First-principles data

r2SCAN gives a (211)-oriented surface of Fe3Ge (Pm-3m, No. 221) an electron work function of 4.5 eV. r2SCAN, over all directions gives Sr3As2S6 (P21/c, No. 14) an electron effective mass m* of 1.04 m_0. PBEsol predicts that the (10-10) surface of CaNi4B (P6/mmm) has a surface energy γ of 1.9 J/m^2. r2SCAN+rVV10 gives Os3Ge3As4 (Im-3m, No. 229) an enthalpy of formation of 0.0 eV atom⁻¹. PBE0 gives Ba3MgSi2O8 (P-3m1, No. 164) a V/N of 14 Å³/atom. r2SCAN predicts that Zn24Be3S26 (Cm, No. 8) has an elastic shear modulus of 34 GPa and a modulus of elasticity of 88 GPa. r2SCAN predicts that TiTeO5 (P21/c) has an incompressibility of 134 GPa. HSEsol predicts that BeGaAlGeN4 (I-4, No. 82) has an enthalpy of formation of -0.9 eV atom⁻¹. r2SCAN predicts that Y3MnSi5 (P-62m, No. 189) has an incompressibility of 98 GPa. HSE06 predicts that KPd2GaSe4 (P4/nmm, No. 129) has an enthalpy of formation of -0.7 eV atom⁻¹. r2SCAN predicts that RePt3 (R-3m, No. 166) has a V/N of 15 Å³/atom. r2SCAN gives Zr3O3N2 (Cmcm) a V/N of 14 Å³/atom. r2SCAN+rVV10 predicts that Ba8Pt3Bi3 (R3, No. 146) has a V/N of 37 Å³/atom. r2SCAN+U gives MnV3O7 (Pnma, No. 62) a V/N of 12 Å³/atom. an optimally tuned hybrid with spin-orbit coupling gives TlAsS3 (Immm, No. 71) a calculated VBM–CBM gap of 2.3 eV. RPBE gives a (11-20)-oriented surface of Co2NiAl3 (P-3m1, No. 164) a C adsorption energy (RPBE) of 1.90 eV. r2SCAN+rVV10 predicts that a (001)-oriented surface of CaHf2SnS6 (C2/m, No. 12) has an ionization energy of 5.5 eV. fully quasi-harmonic phonons in HSE06+D3 (with r2SCAN's k-mesh correction) predicts that AgGaS2 (Pna21, No. 33) has an average linear thermal expansion coefficient at 300 K (HSE06, full QHA) of 6.5 ×10⁻⁶ K⁻¹. Measurements on AgGaS2 (chalcopyrite, I-42d) find a linear thermal expansion coefficient of 3.33 10⁻⁶/K (301 K, average over axes, X-ray powder diffraction). r2SCAN, from the elastic constants predicts that Sc2Zr2GeS8 (C2/m, No. 12) has a longitudinal sound velocity v_l (polycrystalline average) of 5.00 km/s, a transverse elastic wave velocity v_t of the polycrystalline material of 3.03 km/s and a Debye temperature θ_D calculated from elastic constants of 341 K. r2SCAN+rVV10 predicts that a (001)-oriented surface of V2W2MoO14 (Pmmn, No. 59) (remark: the crystal distorts in a learned potential) has an ionization potential (semilocal DFT) of 8.11 eV and an electron affinity χ from a semilocal functional of 7.07 eV. r2SCAN+rVV10 gives InAlF4 (P4/mbm) a calculated VBM–CBM gap of 3.3 eV. RPBE predicts that Bi2AuTe5 (R-3m, No. 166) (remark: on (0001)) has a RPBE potential of zero charge U_PZC of -0.23 V and an electrochemical double layer capacitance per unit area at the RPBE level of 14.3 μF/cm². r2SCAN gives NiCo3Te8 (P2/m, No. 10) a ΔE vs. competing phases of 41 meV/atom and a density of states at the Fermi level of 0.48 per eV per atom. r2SCAN predicts that CsNaCa2Lu6O12 (C2/m) has a V/N of 17 Å³/atom. r2SCANh gives Y4Bi4AuRhSn6O28 (P1, No. 1) a magnetic moment per atom of 0.0 Bohr magnetons per atom. DD-r2SCANH with spin-orbit coupling predicts that Ag4SiO4 (P42/n) has a calculated VBM–CBM gap of 2.3 eV. r2SCAN predicts that Lu7Zr8N16 (R-3m, No. 166) has a crystal density of 9.02 g cm⁻³, a ΔE vs. competing phases of 17 meV/atom, a crystal binding energy relative to isolated atoms of 6.87 eV atom⁻¹ and a density of states at the Fermi level of 0.18 per eV per atom. HSE06 gives BiAsTe3 (P21/m, No. 11) a calculated lowest direct bandgap of 1.13 eV. r2SCAN+rVV10 predicts that RbSi5P3 (Pmmn, No. 59) has an enthalpy of formation of -0.3 eV atom⁻¹. r2SCAN predicts that beta′-MoO3 has a calculated VBM–CBM gap of 2.0 eV. In the lab, MoO3 (orthorhombic, Pnma) shows a band gap of 3.03 eV (powder, UV-vis diffuse reflectance). r2SCAN predicts that AgCd3O4 (Pm-3m) has a V/N of 13 Å³/atom. r2SCAN+U gives V2MoO7 (P-1) an elastic shear modulus of 65 GPa and a modulus of elasticity of 172 GPa.